RbNaAs2 in C2221
functional: r²SCAN+rVV10
mean atomic volume: 30.3 Å3/atom

monoclinic lead thiocyanate in C2/c
functional: r²SCAN+rVV10
mean atomic volume: 18.3 Å3/atom
measured: volume 18.62 Å³/atom (diffraction)

tetragonal cesium aluminum hydride in I41/amd
functional: r2SCAN
mean atomic volume: 19.0 Å3/atom

NaCl-type zirconium monophosphide
functional: r²SCAN+rVV10
mean atomic volume: 18.4 Å3/atom
measured: volume 18.30 Å³/atom (diffraction)

LiSnBr3 in R3c
functional: r²SCAN+rVV10
mean atomic volume: 28.8 Å3/atom

hexagonal SnIn3Tl2Ba5 in P-6m2
functional: r2SCAN
mean atomic volume: 36.4 Å3/atom

orthorhombic sodium tungstate in Pbcn
functional: r²SCAN+rVV10
mean atomic volume: 12.6 Å3/atom
measured: Na2WO4 (Fd-3m): volume 13.59 Å³/atom (298 K, diffraction)

orthorhombic K2TeSe2 in Immm
functional: r²SCAN+rVV10
mean atomic volume: 30.4 Å3/atom

orthorhombic CdAgCa in Pnma
functional: r2SCAN
mean atomic volume: 24.2 Å3/atom

monoclinic Tl5O2Br in P21/m, no spin
functional: r²SCAN+rVV10
mean atomic volume: 25.3 Å3/atom

Ag2HgO2 in C2/c
functional: r2SCAN
mean atomic volume: 18.0 Å3/atom
measured: Ag2HgO2 (P43212): volume 16.05 Å³/atom (diffraction)

hexagonal Ta2HS4 in P-6m2
functional: r²SCAN+rVV10
mean atomic volume: 17.1 Å3/atom